Simulation summary

Within r2SCAN, Li2BeGeO4 (I-4) is found to have a ΔE<sub>f</sub> of -2.35 eV/atom.

Within r2SCAN, BeVAsO6 (P1) is found to have a mass per unit volume of 2.58 g/cc, an E<sub>compound</sub> − E<sub>competing</sub> phases of 79 meV atom⁻¹ and an E<sub>coh</sub> of 5.20 eV/atom.

BiClF<sub>8</sub> (Cmcm) was studied in r2SCAN, where its atomic volume equals 16.9 Å^3/atom. As measured, BiClF8 (P-1) has a volume of 15.43 Å³/atom (diffraction).

RhZrB (P-62m) was studied in PBE, where its mass per unit volume equals 8.40 g/cc, its E<sub>compound</sub> − E<sub>competing</sub> phases equals 103 meV atom⁻¹, its E<sub>coh</sub> equals 6.87 eV/atom and its density of states at the Fermi level equals 0.34 per eV per atom.

AgK<sub>2</sub>TeI (R-3m) was studied in HSE06, where its calculated E<sub>gap</sub> equals 1.66 eV.

pyrochroite (Mn(OH)2) (P-3m1) was studied in PBE, where its atomic volume equals 9.4 Å^3/atom. Experimentally, it has a volume of 8.20 Å³/atom (300 K, diffraction).

Mn<sub>2</sub>SrSi<sub>2</sub> (I4/mmm) was studied in PBE, where its largest local moment equals 2.03 Bohr magnetons, its net magnetization equals 0.00 T, its abs(P(E<sub>F</sub>)) equals 0.0 % and its energy of the lowest non-ferromagnetic order relative to the ferromagnetic state equals -12 meV per magnetic atom.

Within r2SCAN, ZrTlS<sub>2</sub> (P6<sub>3</sub>/mmc) is found to have a calculated E<sub>gap</sub> of 0.00 eV.